How well do first-principles methods describe tetragonal CaTiO3 (I4/mcm)?

Lattice constant a: calculated: DFT-PBE 5.409 Å; DFT-r2SCAN 5.372 Å; DFT-HSE06 5.362 Å; DFT-PBEsol 5.345 Å; DFT (LDA) 5.287 Å | experiment: 5.498 Å (298 K, diffraction)
Volume: calculated: DFT-r2SCAN 11.18 Å³/atom; DFT-HSE06 11.15 Å³/atom; CHGNet 0.3.0 (machine-learned potential) 11.52 Å³/atom; DFT (LDA) 10.77 Å³/atom; PET-OMAD-S+D3(BJ) (machine-learned potential) 10.81 Å³/atom; rigid-ion Morse (force field) 11.28 Å³/atom; r2SCANh 11.09 Å³/atom; WC 11.13 Å³/atom; PET-OMat-S (machine-learned potential) 11.49 Å³/atom; rev-vdW-DF2 11.22 Å³/atom; DFT-PBEsol 11.09 Å³/atom; SevenNet-0 (machine-learned potential) 11.5 Å³/atom; vdW-DF-C09 11.09 Å³/atom; DFT-PBE 11.48 Å³/atom | experiment: 11.76 Å³/atom (298 K, diffraction)
Lattice constant c: calculated: DFT-PBE 7.829 Å; DFT-HSE06 7.754 Å; DFT-PBEsol 7.763 Å; DFT-r2SCAN 7.794 Å; DFT (LDA) 7.707 Å | experiment: 7.783 Å (tetragonal, high-temperature phase, between 1498 and 1634 K)